DFT results

Ni3CdN in Pm-3m, +2% biaxial strain in the (001) plane; SevenNet-l3i5 (machine-learned potential); volume: 11.6 Å³ per atom [experiment: unstrained Ni3CdN (Pm-3m): volume = 11.40 Å³/atom (diffraction)]
Li2CAs2 in I4/mmm; DFT (r2SCAN); volume: 27.0 Å³ per atom